Simulation summary

Crystal & Symmetry & Theory & Volume [Å³ per atom] & experimental value \\
\hline
Ba$_{2}$Pd$_{2}$SbAs & P$\bar{6}$m2 & r²SCAN+rVV10 & 27.8 & - \\
HoRhSi & Pnma & r²SCAN & 17.6 & - \\
CoNi$_{5}$Pd$_{2}$ & Immm & r²SCAN & 11.9 & - \\
Li$_{4}$SrSb$_{2}$ & R$\bar{3}$m & r²SCAN & 23.3 & - \\
Ni2N & P4/mmm & r²SCAN & 9.3 & - \\
C$_{13}$H$_{17}$Cl$_{2}$NO & P2$_{1}$ & r²SCAN+rVV10 & 9.4 & - \\
TlAg$_{2}$CeBr$_{6}$ & R3 & r²SCAN+U & 32.7 & - \\
Ba$_{6}$Bi$_{2}$AsS & P2$_{1}$/c & r²SCAN+rVV10 & 42.7 & - \\
TlYIn$_{2}$Cl$_{6}$ & P2$_{1}$/c & r²SCAN+rVV10 & 30.1 & - \\
Sr$_{2}$Mg$_{6}$IrPd & Fm$\bar{3}$m & r²SCAN & 26.3 & - \\
BaYZn$_{3}$CoO$_{7}$ & Cmc2$_{1}$ & r²SCAN+U & 13.8 & - \\
YMgPt$_{2}$Ga$_{2}$ & P$\bar{3}$m1 & r²SCAN & 18.2 & - \\
Mg2Pd3Si2 & R3m & r²SCAN & 15.6 & - \\
VTe$_{2}$ & R$\bar{3}$m & r²SCAN+rVV10 & 26.1 & VTe2 (C2/m): volume 24.47 Å³/atom (diffraction) \\
Yb6RuO12 & R-3 & r²SCAN & 12.7 & - \\
Cu$_{4}$InSn & F$\bar{4}$3m & r²SCAN & 15.0 & - \\